DFT results

At the PET-MAD-S 1.6 (machine-learned potential) level, AuSn2 in Pbca shows a volume of 25 Å³/atom. When it is measured, the volume is 23.88 Å³/atom (diffraction).